NaLaZr2O6 [Amm2] by r2SCAN meta-GGA -> volume 14 Å³/atom
NiFe [R-3m] by EAM (force field) -> volume 11 Å³/atom; vs observed: NiFe (P4/mmm): volume 11.49 Å³/atom (diffraction)
hexagonal VB2, -1% (0001) biaxial strain by MACE-MPA-0 (machine-learned potential) -> energy relative to the unstrained cell 3.565 meV/atom, mean in-plane stress, positive in tension -7.377 GPa
Pt3NiAl4 [R3] by GGA-PBE (remark: doubtful) -> density of states within about 0.2 eV of the Fermi level 0.195 states/eV per atom
hexagonal Y2O3 [P-3m1], (11-20) plane strained biaxially by +3%, remaining dimensions unchanged by GGA-PBEsol (remark: without LO-TO splitting) -> highest zone-center phonon frequency 469 cm-1; vs observed: unstrained Y2O3 (Ia-3): highest zone-centre phonon 592 cm⁻¹ (powder, Raman)
RbAsF6 [R-3] by r2SCAN meta-GGA -> mean electronic relative permittivity 1.969, long-wavelength refractive index (mean over directions) 1.403, birefringence (extraordinary less ordinary index) 0.012
PbHg4Se5 [Imm2] by DFT-LDA -> formation energy -0.2 eV/atom
Li2TaVO6 [R3], cell parameters taken from Li2TaNbO6 by GGA-PBE (remark: without LO-TO splitting) -> highest zone-center phonon frequency 861 cm-1